First-principles data

r²SCAN run on Sc2(CN2)3 in R-3c, at 600 K finished: lattice thermal conductivity along the c axis within a single 100 nm grain = 4.3 W/mK
r²SCAN+rVV10 run on Re (0001)/ML ZrS₂ junction finished: change in E_vac after adding the 2D layer = 0.177 eV
HSE06 + spin-orbit coupling run on Ba2Ge in Pnma, electrons finished: maximum power factor divided by relaxation time at 600 K = 10 ×10¹⁰ W/(m K² s), maximum power factor divided by relaxation time at 900 K = 21 ×10¹⁰ W/(m K² s)
r²SCAN run on orthorhombic La₂Cu₃Au in Fmmm, 197Au Mössbauer spectroscopy finished: ΔEQ(Au) = 3.24 mm/s, Vzz(Au) = 30.5 ×10²¹ V/m², asymmetry parameter η of the Au EFG tensor = 0.03
r²SCAN + spin-orbit coupling run on monoclinic BaSrBi₂O₆ in P2₁ (remark: The undoped crystal's own electrons and holes change the coefficient by 10 μV/K or more up to 10¹⁸ per cm³ at 600 K and up to 10¹⁹ at 900 K, and the second set's often at heavier doping and lower temperature too. Those values, of which some even have their sign reversed, hang on the gap, and on giving electrons and holes the same relaxation time. r2SCAN usually makes a gap too narrow. HSE06 gives these bands a gap of 1.01 eV) finished: intrinsic Seebeck coefficient at 300 K = -374 μV/K
r²SCAN run on orthorhombic Hf₄PtZn₃ in Pmm2 finished: Vzz(Pt) = 29.7 ×10²¹ V/m², asymmetry parameter η of the Pt EFG tensor = 0.01
r²SCAN run on ZrIrNi glass (atomic ratio Zr:Ir:Ni = 55:37:8) (remark: a learned potential made the glass; the density missed its lab check) finished: mean coordination by solid-angle shells = 12.053, mean bond length by solid-angle shells = 2.997 Å
r²SCAN + spin-orbit coupling run on tetragonal Fe₅NiRh₂ in I4/mmm finished: magneto-crystalline anisotropy energy density K_MCA = -0.88 MJ/m³, magnetocrystalline anisotropy (MCA) = -0.092 meV per magnetic atom
r²SCAN+rVV10 run on Cu₃TaS₄ (100) on a La₃TaO₇ (100) substrate finished: interface separation energy = 1.00 J m-2, interfacial dipole energy = 3.04 eV
r²SCAN + spin-orbit coupling run on hexagonal Fe₃GaGe₂ in P6/mmm finished: local orbital moment on Ga for spin quantisation along the c axis = 0.000 μB, Fe orbital moment for magnetization along the a axis = 0.051 μB, Ga orbital moment for magnetization along the a axis = -0.003 μB
r²SCAN+rVV10 run on triclinic Tl₂MnSiS₄ in P-1 finished: S 3p PDOS per atom integrated over occupied states = 4.7, occupied S 3p band center relative to the valence band maximum = -2.67 eV
r²SCAN run on tetragonal Ba₅Pd₂Sn in I4/mcm finished: Vzz(Pd) = -7.22 ×10²¹ V/m², asymmetry parameter η of the Pd EFG tensor = 0.06, absolute value of the nuclear quadrupole coupling constant of palladium = 115 MHz, frequency of the uppermost Pd NQR line = 34.6 MHz, Vzz(Sn) = -0.74 ×10²¹ V/m², asymmetry parameter η of the Sn EFG tensor = 0.00
r²SCAN run on monoclinic Zr₂Ir₂Ge in C2/c finished: Vzz(Ir) = 29.1 ×10²¹ V/m², asymmetry parameter η of the Ir EFG tensor = 0.80
r²SCAN run on cubic tricalcium dinitride (Ca₃N₂) in Ia-3, T = 300 K finished: median mean free path of heat-carrying phonons = 72 nm, median vg of heat-carrying phonons = 3.7 km/s, median lifetime of heat-carrying phonons = 16 ps
r²SCAN+U run on tetragonal CrIrO₄ in I4₁md finished: absolute value of the nuclear quadrupole coupling constant of iridium = 446 MHz, frequency of the uppermost Ir NQR line = 227 MHz
r²SCAN + spin-orbit coupling run on tetragonal Hf₄CoPd in P4/mcc finished: magneto-crystalline anisotropy energy density K_MCA = -0.15 MJ/m³, magnetocrystalline anisotropy (MCA) = -0.10 meV per magnetic atom
r²SCAN+rVV10 with HSE06 band edges run on PbI₂/ZrSe₃ heterobilayer finished: CBO (PbI₂ relative to ZrSe₃) = 0.245 eV
vdW-DF-cx run on cubic Cd₂Re₂O₇ in Fd-3m finished: average volume per atom = 12.2 Å^3/atom; vs experimental value: volume = 12.13 Å³/atom (diffraction)
r²SCAN run on cubic Ra₂PtAmO₆ in Fm-3m finished: magnetic moment = 0.50 Bohr magnetons per atom
HSE run on BiInSe3 in R3m, Sn on In's site (remark: further charges may be stable) finished: trap level Et − Ev (+/−) = 0.82 eV, trap depth Ec − Et (+/−) = 0.40 eV
HSE06 + spin-orbit coupling run on cubic rubidium hexachloroplumbate(IV) (Rb₂PbCl₆) in Fm-3m, free holes finished: Seebeck coefficient α for a doping density of 1e+18/cm³ at 300 K = 733 μV/K, Seebeck coefficient α for a doping density of 1e+19/cm³ at 300 K = 535 μV/K, Seebeck coefficient α for a doping density of 1e+20/cm³ at 300 K = 340 μV/K, Seebeck coefficient α for a doping density of 1e+21/cm³ at 300 K = 163 μV/K
r²SCAN+rVV10 run on monoclinic NaAl₂Br₈ in C2/m finished: DOS at the Fermi level = 0.38 per eV per atom, bare electronic specific heat coefficient γ = 9.8 mJ/(mol K²)
r²SCAN + spin-orbit coupling run on cubic HfZrFe₂ in Fm-3m finished: local orbital moment on Fe for spin quantisation along the c axis = 0.019 μB, Fe orbital moment for magnetization along the a axis = 0.016 μB
r²SCAN with HSE06 band edges run on monoclinic CaAlSiO₄F in C2/c, oxygen antisite on the fluorine site, growth conditions giving the lowest defect formation energy finished: ΔHf (EF = E_VBM + Eg/2) = -0.24 eV